crystal; space group; system; experiment; functional; result
(001)-oriented B1 calcium monotelluride surface; -; 12.6 Å film; bulk CaTe (Fm-3m): optical gap 4.1 eV; HSE06; calculated band gap Eg 2.52 eV
InGaPSb; R3m; -; -; r²SCAN+SOC; D(E) averaged from about 0.2 eV below to about 0.2 eV above EF 0.105 states/eV per atom
TaMoSe4; Cm; sheet, 1 layer; -; LDA; D(E) averaged from about 0.2 eV below to about 0.2 eV above EF 0.627 states/eV per atom
SnTe; R-3m; sheet, 3 layers; -; PBEsol; IP 4.25 eV
Li2MnO2F; Cc; (010) surface, 13.1 Å film; -; LDA+U; largest atomic spin magnetic moment 3.735 μ_B
W2S3Te; P3m1; As substituting for S (site 3 of 3), 1 in 12; -; PBE; "calculated largest Eg near the Fermi energy 0.235 eV; calculated ε(lowest unoccupied) − ε(highest occupied) 0.000 eV"
(11-20)-oriented Mg1 O4 Zn3 surface; R3m; 4.8 Å film; -; LDA; IP 6.06 eV
YB6 (yttrium hexaboride); Pm-3m; (111)-oriented surface, 11.7 Å film; YB6 (Pm-3m): work function 2.2 eV; PBE+rVV10L; work function φ 4.34 eV